With PET-OMat-S (machine-learned potential), we obtain for MnNbO4 (Cmmm) (remark: not the ground state; without LO-TO splitting) a highest zone-center phonon frequency of 735 cm-1. With PET-OMat-S (machine-learned potential), we obtain for Li5ZrP3 (C2/c) (remark: without LO-TO splitting) a highest zone-center phonon frequency of 443 cm-1. With SevenNet-0+D3(BJ) (machine-learned potential), we obtain for LaScY2O6 (R3) (remark: without LO-TO splitting) a highest zone-center phonon frequency of 582 cm-1. Calculations on ScGa2Y3N6 (C2/m) with DFT (PBEsol) (remark: without LO-TO splitting) yield a highest zone-center phonon frequency of 600 cm-1. With r²SCAN+rVV10, we obtain for WMoTe4 (P-6m2) (remark: without LO-TO splitting) a highest zone-center phonon frequency of 291 cm-1. With MACE-MPA-0 (machine-learned potential), we obtain for Ag2MgPb (P6_3/mmc) (remark: without LO-TO splitting) a highest zone-center phonon frequency of 201 cm-1. Calculations on SbBP2 (P-3m1) with r²SCAN+rVV10 (remark: without LO-TO splitting) yield a highest zone-center phonon frequency of 801 cm-1. Calculations on cubic Laves phase CaPd2 with DFT (PBE) (remark: without LO-TO splitting) yield a highest zone-center phonon frequency of 246 cm-1. Calculations on hexagonal-diamond Ge (+1% axial strain in the [11-20] direction) with PET-MAD-S 1.6 (machine-learned potential) (remark: without LO-TO splitting) yield a highest zone-center phonon frequency of 289 cm-1. In the lab, unstrained Ge (4-layer polytype, P63/mmc) shows a highest zone-centre phonon of 299 cm⁻¹ (powder, Raman). With BLYP, we obtain for Sn2GeSiO8 (Pmmm) (remark: without LO-TO splitting) a highest zone-center phonon frequency of 788 cm-1. Calculations on Co4GeTi (P-6m2) with MACE-MPA-0 (machine-learned potential) (remark: without LO-TO splitting) yield a highest zone-center phonon frequency of 270 cm-1. Calculations on SiO2 (P6_322) with non-SCC DFTB (tight binding) (remark: without LO-TO splitting) yield a highest zone-center phonon frequency of 1241 cm-1. As measured, SiO2 (P42/mnm) has a highest zone-centre phonon of 966.2 cm⁻¹ (Raman). Calculations on InGaAs2 (P3m1) with DFT (LDA) (remark: without LO-TO splitting) yield a highest zone-center phonon frequency of 255 cm-1. With MACE-MPA-0 (machine-learned potential), we obtain for MgCd2Zn2S5 (C2/m) (remark: without LO-TO splitting) a highest zone-center phonon frequency of 278 cm-1. Calculations on Ta5W2C7 (R-3m) with DFT (PBE) (remark: without LO-TO splitting) yield a highest zone-center phonon frequency of 671 cm-1. With SevenNet-l3i5 (machine-learned potential), we obtain for Bi2TiAlO6 (Fm-3m) (remark: without LO-TO splitting) a highest zone-center phonon frequency of 773 cm-1. With PET-OMat-S (machine-learned potential), we obtain for wurtzite CdO (remark: without LO-TO splitting) a highest zone-center phonon frequency of 427 cm-1. When CdO (rocksalt, Fm-3m) is measured, the highest zone-centre phonon is 262 cm⁻¹ (infrared measurements). Calculations on CoPtNi2 (P2/m) with MACE-MPA-0 (machine-learned potential) (remark: without LO-TO splitting) yield a highest zone-center phonon frequency of 260 cm-1. Calculations on Nb3Sb (Pm-3n) (-2.4% biaxial strain in the (001) plane) with DFT (LDA) (remark: without LO-TO splitting) yield a highest zone-center phonon frequency of 271 cm-1. As measured, unstrained Nb3Sb (Pm-3n) has a highest zone-centre phonon of 257 cm⁻¹ (single crystal, 283 K, Raman scattering). With MACE-MPA-0 (machine-learned potential), we obtain for PdCuIn (P3m1) (remark: without LO-TO splitting) a highest zone-center phonon frequency of 183 cm-1. With PET-OMat-S (machine-learned potential), we obtain for YMn2Al3 (P6/mmm) (remark: without LO-TO splitting) a highest zone-center phonon frequency of 364 cm-1. Calculations on WSSe (Pm) (-1.2% biaxial strain in the (001) plane) with PBE+D3(BJ) (remark: without LO-TO splitting) yield a highest zone-center phonon frequency of 424 cm-1. As measured, WSSe (Janus 2H-type monolayer, P3m1) has a highest zone-centre phonon of 420 cm⁻¹ (monolayer, 298 K, Raman). Calculations on Sn3GeSe8 (P2/m) with MACE-MPA-0+D3(BJ) (machine-learned potential) (remark: without LO-TO splitting) yield a highest zone-center phonon frequency of 221 cm-1. With MACE-MPA-0 (machine-learned potential), we obtain for HfPtP2Cl2 (P2/m) (remark: without LO-TO splitting) a highest zone-center phonon frequency of 329 cm-1.